Calculated properties

## TaRu3Al2 [Cmmm]
r²SCAN results
λep: 0.161
electron MFP at room temperature: 21.84 nm

## Ti2IrCu5 [C222]
r²SCAN results
λep: 0.154
electron MFP at room temperature: 8.881 nm

## cubic ZrV₄W [F4̄3m, #216], keeping the TiV₄W lattice
r²SCAN results
λep: 0.968
electron MFP at room temperature: 1.528 nm

## Zr4C3O [Cmmm], on the lattice of Ti4C3O
PBEsol results
λep: 0.338
electron MFP at room temperature: 16.10 nm

## orthorhombic Ti₃Mo [Immm, #71], keeping the V₃Mo lattice
PBEsol results
λep: 1.100
electron MFP at room temperature: 1.965 nm

## monoclinic PdTeSe [P2₁/m, #11]
r²SCAN results
λep: 0.487
electron MFP at room temperature: 6.084 nm

## orthorhombic ZrTiB₄ [Immm, #71]
r²SCAN results
λep: 0.119
electron MFP at room temperature: 39.21 nm

## orthorhombic Mo₂Ru₃Ag₂Rh [Amm2, #38], keeping the Mo₂Ru₃Ir₂Rh lattice
r²SCAN results
λep: 0.455
electron MFP at room temperature: 5.551 nm

## Cr3Si-type Nb₃Sb, +2.4% equibiaxial strain in (110)
PBEsol results
λep: 0.349
electron MFP at room temperature: 5.094 nm
expt.: unstrained Nb3Sb (Pm-3n): electron–phonon coupling constant 0.3 (polycrystal, by McMillan's formula, McMillan equation)

## L12 TaIr3 [Pm-3m]
r²SCAN results
λep: 0.206
electron MFP at room temperature: 21.52 nm

## orthorhombic RhPtZnCd [Pmmm, #47], keeping the RhPtZnIn lattice
r²SCAN results
λep: 0.221
electron MFP at room temperature: 16.34 nm

## fcc gold
r²SCAN results
λep: 0.211
electron MFP at room temperature: 30.58 nm
expt.: electron–phonon coupling constant 0.13 (femtosecond pump-probe reflectivity)

## orthorhombic BaAuSi [Pmma, #51], keeping the SrAuSi lattice
r²SCAN results
λep: 0.404
electron MFP at room temperature: 8.948 nm

## ScAuZnAl [F-43m]
r²SCAN results
remark: doubtful: two programs disagree under PBEsol
λep: 0.607

## MAX-phase V₂CGe, sheared by +1.12% between the [11̄00] and [112̄0] axes
PBEsol results
λep: 0.439
electron MFP at room temperature: 4.925 nm

## C54 titanium disilicide [Fddd, #70], -1.2% axial strain in the [001] direction
r²SCAN results
λep: 0.293
electron MFP at room temperature: 12.62 nm

## TaNbNi [Fmmm]
r²SCAN results
λep: 0.690
electron MFP at room temperature: 2.193 nm

## rock-salt HfC [Fm-3m]
r²SCAN results
λep: 0.194
electron MFP at room temperature: 23.61 nm

## trigonal barium silicide [P3̄m1, #164], ε = -2.4% along [112̄0], all other strain components zero
PBEsol results
λep: 0.406
electron MFP at room temperature: 8.136 nm

## cubic BaSrAl₄ [F4̄3m, #216]
r²SCAN results
λep: 0.552
electron MFP at room temperature: 5.753 nm

## orthorhombic SrZn₂ [Imma, #74], keeping the SrAl₂ lattice
PBEsol results
λep: 0.613
electron MFP at room temperature: 3.966 nm

## cubic Sr₂AgAl [Fm3̄m, #225], keeping the Sr₂AgZn lattice
PBEsol results
λep: 0.446
electron MFP at room temperature: 4.553 nm

## orthorhombic HfTaMo₄ [Cmmm, #65], keeping the TiTaMo₄ lattice
r²SCAN results
λep: 0.223
electron MFP at room temperature: 18.05 nm

## TaVW2 [Imm2], on the lattice of TaNbW2
r²SCAN results
λep: 0.493
electron MFP at room temperature: 6.686 nm

## orthorhombic Cu₃Ni [Pmm2, #25], keeping the Cu₃Al lattice
r²SCAN results
λep: 0.130
electron MFP at room temperature: 21.42 nm

## orthorhombic TaZrMo₂P₄ [Pmm2, #25]
r²SCAN results
λep: 0.269
electron MFP at room temperature: 7.746 nm

## fcc Ir [Fm-3m], +1.6% uniaxial strain along [110], other dimensions held
r²SCAN results
λep: 0.453
electron MFP at room temperature: 7.904 nm
expt.: unstrained Ir (Fm-3m): electron–phonon coupling constant 0.34 (by McMillan's formula)

## orthorhombic TiNbRh₄Al₂ [Pmm2, #25], keeping the TiNbCo₄Al₂ lattice
PBEsol results
λep: 0.429
electron MFP at room temperature: 3.360 nm

## MoRhCu4 [F-43m]
r²SCAN results
λep: 0.951
electron MFP at room temperature: 1.562 nm

## ZrMoN [Pmn21], on the lattice of TiMoN
r²SCAN results
λep: 0.467
electron MFP at room temperature: 5.841 nm

## MgAu2Al [Fm-3m]
PBEsol results
λep: 0.601
electron MFP at room temperature: 10.91 nm

## orthorhombic Ti₂PtSi₂ [Immm, #71]
r²SCAN results
λep: 0.396
electron MFP at room temperature: 4.610 nm